DFT results

compound; space group; case; method; remark; result; lab value
rock-salt CaSe; Fm-3m; -; HSE06@PBE; -; theoretical smallest valence-to-conduction band gap at the same k-point 4.126 eV; smallest direct gap 4.9 eV (at an unstated temperature)
gallium antimonate; P3121; using the GaAsO4 cell parameters; PBE0@PBE; -; theoretical E_gap 4.39 eV; -
SnZn2SeTe2; Cm; -; SCAN; doubtful: it includes the strain energy of another functional's geometry; ΔE_f -0.33 eV per atom; -
SnGeTe2; C2/m; -0.75% biaxial strain in the (100) plane; DFT (r2SCAN); -; "strain energy E_s 0.686 meV per atom; avg. in-plane stress (+ = tension) -0.503 GPa"; -
CoNiTi2O6 (cobalt nickel titanium oxide); R3; uniaxial strain ε = +1.2% along [0001]; DFT (PBEsol); not the ground state; "largest atomic spin magnetic moment 2.384 μB; strain energy E_s 0.853 meV per atom; uniaxial stress (+ tensile, − compressive) 2.381 GPa"; -
PbSn4Se5 (lead tin selenide); I4/mmm; uniaxial strain ε = -2.4% along [100]; PET-OMAD-S (machine-learned potential); -; mean atomic volume 26.6 Å3/atom; -
M'-yttrium tantalate; P2/c; at 5 GPa; BLYP; -; conduction-band effective mass 1.82 m0; -
Ti-Fe compound Ti3Fe5; Im-3m; (001) in-plane biaxial strain of -2%; SevenNet-0 (machine-learned potential); -; mean atomic volume 12.4 Å3/atom; -